Computed values

CdHgTe4Zn2 in Amm2, no. 38, Cm atomic arrangement with 46% mixed pairs by Stillinger-Weber (force field) => B_0 49 GPa
CaF6Sn in Fm-3m, no. 225 by r2SCAN meta-GGA => density 3.008 g cm⁻³, average nearest-neighbor distance 2.009 Å, lattice parameter along the a axis 8.445 Å, average of the 6 shortest interatomic distances from the Sn site 1.975 Å
Ta7Mo in I4/mmm, +1% biaxial strain in the (001) plane by GGA-PBEsol (remark: doubtful) => energy relative to the unstrained structure 3.044 meV per atom
Al2Ba2O9SnSr in P-3m1, no. 164, (0001) in-plane biaxial strain of +2.25% by r2SCAN meta-GGA (remark: doubtful: the average over energy may be far from the value at the Fermi level itself, and can even change the other way) => density of states within about 0.4 eV of the Fermi energy 0.680 states/eV per atom
AlIn3N6Sc2 in P3m1, no. 156 by GGA-PBEsol => C33 402.3 GPa, C44 107.5 GPa, Poisson's ratio (Hill) 0.250, longitudinal sound velocity v_l (polycrystalline) 7.395 km s⁻¹, transverse elastic wave velocity in the polycrystal 4.269 km s⁻¹, Θ_D (elastic) 626.8 K
GePtSr2 in R3m, no. 160 by HSE06 hybrid DFT => atomic volume 34.7 Å3/atom
Na4HgP2 in R-3m by MACE-MPA-0 (machine-learned potential) => atomic volume 26.1 Å3/atom; vs experiment: volume = 26.32 Å³/atom (diffraction)
body-centered cubic niobium, (110) in-plane biaxial strain of -0.8% by GGA-PBEsol => atomic volume 17.4 Å3/atom; vs experiment: unstrained Nb (Im-3m): volume = 18.07 Å³/atom (diffraction)
Ba2Cl2PTl in P-6m2, no. 187, (0001) in-plane biaxial strain of +3% by r2SCAN meta-GGA (remark: doubtful) => hole effective mass m_h* harmonically averaged over directions 2.753 m_e
yttrium platinum borocarbide in I4/mmm, no. 139 by PET-OMat-S (machine-learned potential) => atomic volume 13.0 Å3/atom
AgB2F8Ni in P-3m1, no. 164 by r2SCAN meta-GGA => total magnetic moment per atom 0.10 Bohr magnetons per atom
CGa2Hf2 in R-3m, no. 166 by GGA-PBEsol => formation energy per atom -0.59 eV/atom
Pb5Ge3O8 in I4mm by HSE06 hybrid DFT (remark: doubtful: it includes the strain energy of another functional's geometry) => formation energy per atom -1.06 eV/atom
AuBi2K5 in R-3m, no. 166 by MACE-MPA-0 (machine-learned potential) (remark: without LO-TO splitting) => maximum zone-center phonon frequency (no LO-TO splitting) 139 cm⁻¹
Pd2AuTe6 in P-31m, -1.2% biaxial strain in the (0001) plane by PET-OMAD-S (machine-learned potential) => energy relative to the unstrained structure 2.211 meV per atom, average of the two in-plane principal stresses (tension taken as positive) -1.210 GPa
CuGaY in C2/m, no. 12 by BEEF-vdW => atomic volume 19.4 Å3/atom